{"formula": "L12 Pd3Sn", "sg": "Pm-3m", "experimental value": "volume = 15.71 Å³/atom (diffraction)", "xc": "mBEEF", "cell volume per atom [Å3/atom]": 16}
{"formula": "lanthanum aluminum selenide (LaAlSe2)", "sg": "Pmn21", "xc": "r2SCAN meta-GGA", "cell volume per atom [Å3/atom]": 25}
{"formula": "Sr2TaNbF14", "sg": "Pm", "case": "+0.75% biaxial strain in the (001) plane", "xc": "r2SCAN meta-GGA", "cell volume per atom [Å3/atom]": 13}
{"formula": "CsLiGeF6", "sg": "P312", "case": "under biaxial strain of -3% in the (0001) plane", "xc": "HISS", "cell volume per atom [Å3/atom]": 16}
{"formula": "intermetallic MnGa", "sg": "Cmcm", "xc": "r2SCAN meta-GGA", "cell volume per atom [Å3/atom]": 15}
{"formula": "Sn2S3Se", "sg": "Ima2", "case": "-2% biaxial strain in the (001) plane", "xc": "r2SCAN meta-GGA", "cell volume per atom [Å3/atom]": 24}
{"formula": "intermetallic CoNi2In3", "sg": "P4/mmm", "xc": "DFT (PBEsol)", "cell volume per atom [Å3/atom]": 15}
{"formula": "L10 AuCu", "sg": "P4/mmm", "case": "-2% uniaxial strain along [100]", "experimental value": "unstrained AuCu (P4/mmm): volume = 14.39 Å³/atom (diffraction)", "xc": "HSE06 hybrid DFT", "cell volume per atom [Å3/atom]": 15}
{"formula": "thallium gallium aluminum arsenide (TlGa2AlAs4)", "sg": "I-42m", "xc": "WC", "cell volume per atom [Å3/atom]": 25}
{"formula": "Ca3SnSe4", "sg": "Cmmm", "xc": "DFT (PBEsol)", "cell volume per atom [Å3/atom]": 26}
{"formula": "Sr2Ag2PAs", "sg": "P-6m2", "case": "at 4 GPa", "xc": "r2SCAN0", "cell volume per atom [Å3/atom]": 23}
{"formula": "Ga4AlPAs4", "sg": "R3m", "case": "under biaxial strain of -2.25% in the (0001) plane", "xc": "GFN1-xTB (tight binding)", "cell volume per atom [Å3/atom]": 23}
{"formula": "InGa2Al3As6", "sg": "P3m1", "xc": "HSE06 hybrid DFT", "cell volume per atom [Å3/atom]": 24}
{"formula": "intermetallic Mg2HfZrRh4", "sg": "P4/mmm", "xc": "DFT (PBEsol)", "cell volume per atom [Å3/atom]": 16}
{"formula": "palladium boride (Pd2B)", "sg": "Pnnm", "experimental value": "volume = 12.47 Å³/atom (diffraction)", "xc": "DFT (PBEsol)", "cell volume per atom [Å3/atom]": 12}
{"formula": "N2SeS2O2", "sg": "C2/c", "case": "at 0.5 GPa", "xc": "PET-OMat-S+D3(BJ) (machine-learned potential)", "cell volume per atom [Å3/atom]": 16}